We ran PET-OMAD-S (machine-learned potential) on orthorhombic Mo-Ta-W compound MoTaW4 [Cmmm, no. 65] and found that its compression modulus is 269 GPa.
We ran GGA-PBEsol on monoclinic titania [C2/m, no. 12] (remark: without LO-TO splitting) and found that its top zone-centre optical mode is 789 cm⁻¹. In the lab, TiO2 (rutile, P42/mnm) shows a highest zone-centre phonon of 826 cm⁻¹ (single crystal, B2g mode).
We ran HSE06 hybrid DFT on CdP2 [Pna21] (-2.4% biaxial strain in the (001) plane) and found that its longest P bond length in the first coordination shell is 2.201 Å and its lattice strain Δd/d0 of the (001) planes is 2.314 %.
When tetragonal potassium zinc antimonide KZn4Sb3 [P4/mmm, no. 123] is calculated with MACE-MPA-0 (machine-learned potential), the compression modulus is 25 GPa.
We ran GGA-PBEsol on monoclinic strontium hafnium zirconium oxide Sr2Hf2ZrO8 [C2/m, no. 12] and found that its isotropic aggregate VP is 5.341 km/s, its vt (polycrystal) is 2.783 km/s and its θD from the mean sound velocity is 375.9 K.
When hexagonal Ti-Zr compound TiZr2 [P6/mmm, no. 191] is calculated with RPA@PBEsol (remark: doubtful: it includes the strain energy of another functional's geometry), the ΔEf is 0.05 eV per atom.
We ran r2SCAN meta-GGA on monoclinic yttrium lutetium boride Y3LuB4 [Cm, no. 8] and found that its density of states within about 0.4 eV of the Fermi energy is 0.592 states/eV per atom.
When Co2GeS4 [I-42m] is calculated with r2SCAN meta-GGA, the CBM effective mass is 1.42 m0.
We ran DFT-LDA on trigonal silver rhodium sulfide AgRhS2 [P3m1, no. 156] (remark: doubtful: it includes the strain energy of another functional's geometry) and found that its E − E(R-3m) is 72.97 meV/atom.
We ran GGA-PBEsol on cubic calcium hydride [Fm-3m, no. 225] and found that its compression modulus is 46 GPa.
We ran PET-OMAD-S (machine-learned potential) on rhombohedral Ga3B2P3Sb2 [R3m, no. 160] (remark: without LO-TO splitting) and found that its top zone-centre optical mode is 689 cm⁻¹.
We ran AM05 on Rb2Te5 [C2/m] and found that its calculated band gap is 0.33 eV.
We ran GGA-PBEsol on anti-ThCr2Si2-type Gd2BiO2 (+0.5% axial strain in the [001] direction) and found that its density of states within about 0.2 eV of the Fermi energy is 0.140 states/eV per atom, its spin polarisation in the vicinity of the Fermi level is -11.20 %, its largest on-site spin moment is 6.830 Bohr magnetons, its E(ε) − E(0) is 0.145 meV/atom and its uniaxial stress σ (positive in tension) is 0.457 GPa.
When tetragonal indium gallium phosphide In2GaP3 [I-4m2, no. 119] is calculated with optB88-vdW, the mean atomic volume is 25.0 Å3/atom.
When tetragonal calcium iron silicide CaFe2Si2 [I4/mmm, no. 139] is calculated with HSE06 hybrid DFT, the calculated band gap is 0.00 eV.
We ran BLYP on delafossite AgInO2 [R-3m] (-3% uniaxial strain along [11-20]) and found that its calculated lowest direct bandgap is 0.814 eV. In experiments on unstrained AgInO2 (3-layer polytype, R-3m), the smallest direct gap is 3.0 eV (powder, diffuse reflectance).
When monoclinic Ca-Y-Pt compound CaYPt2 [C2, no. 5] is calculated with HSE06 hybrid DFT, the density of states within about 0.4 eV of the Fermi energy is 0.363 states/eV per atom.
We ran CAM-B3LYP on Sr3Ag2Mg2P4 [P-3m1] (+2% biaxial strain in the (10-10) plane, other dimensions held) and found that its calculated lowest direct bandgap is 3.555 eV, its E(ε) − E(0) is 7.199 meV/atom and its mean in-plane stress σ∥ (positive = tensile) is 2.578 GPa.
We ran DFT-LDA on tetragonal potassium indium hydride K2InH5 [P4/mmm, no. 123] and found that its Voigt–Reuss–Hill shear modulus is 12.76 GPa, its VRH-averaged elastic modulus E is 31.91 GPa, its C11 is 40.56 GPa, its C12 is 1.56 GPa and its C13 is 11.11 GPa.
We ran r2SCAN meta-GGA on orthorhombic CdZn3STe3 [Amm2, no. 38] and found that its mean atomic volume is 27.7 Å3/atom.
When monoclinic MgAs2P2 [P2_1/c, no. 14] is calculated with BEEF-vdW, the ΔEf is -0.24 eV per atom.
We ran HISS on rhombohedral Ti-Zr-Cr-Mo compound TiZrCrMo3 [R3m, no. 160] (remark: without LO-TO splitting) and found that its top zone-centre optical mode is 346 cm⁻¹.
When B2CS [I-42d] is calculated with DFT-LDA, the hole conductivity effective mass (directional harmonic mean) is 0.326 m0.
We ran vdW-DF on hexagonal sodium gold fluoride NaAuF2 [P6_3/mmc, no. 194] (cell parameters taken from NaAgF2) and found that its calculated lowest direct bandgap is 0.509 eV.
We ran GGA-PBEsol on hexagonal Y-Ag-Al compound YAgAl [P-62m, no. 189] and found that its calculated band gap is 0.00 eV.
When hexagonal Mg-Pd-In compound MgPd2In3 [P6/mmm, no. 191] is calculated with r2SCAN+SOC, the density of states within about 0.2 eV of the Fermi energy is 0.341 states/eV per atom.
We ran rVV10 on rhombohedral radium gallium hydride RaGa2H6 [R3m, no. 160] and found that its ΔEf is -0.08 eV per atom.
We ran LAK on rhombohedral PbB2SnO6 [R-3, no. 148] (+3% axial strain in the [0001] direction) and found that its calculated band gap is 4.33 eV.
When hexagonal cesium neodymium sulfide CsNdS2 [P6_3/mmc, no. 194] ((0001)-plane biaxial strain: +1.5%) is calculated with HSE06 hybrid DFT, the total magnetic moment per atom is 0.75 μB/atom.
We ran GGA-PBEsol on orthorhombic Mo-Pd-Ir compound MoPd2Ir [Cmcm, no. 63] and found that its density of states within about 0.4 eV of the Fermi energy is 0.841 states/eV per atom, its Voigt–Reuss–Hill shear modulus is 100.9 GPa, its VRH-averaged elastic modulus E is 269.6 GPa, its frequency of the highest optical mode at Γ in the computed cell is 232.4 cm⁻¹, its ΔH_mix relative to MoIr3 (P63/mmc) and MoPd3 (P63/mmc) is 50.64 meV/atom and its Hill-averaged Poisson ratio is 0.336.
When trigonal IrTeCl [P3m1, no. 156] is calculated with PET-MAD-S 1.6+D3(BJ) (machine-learned potential), the mean atomic volume is 23.4 Å3/atom.
When trigonal lithium barium calcium arsenide Li2BaCaAs2 [P-3m1, no. 164] (cell parameters taken from Li2BaCaP2) is calculated with MACE-MPA-0 (machine-learned potential) (remark: without LO-TO splitting), the top zone-centre optical mode is 409 cm⁻¹.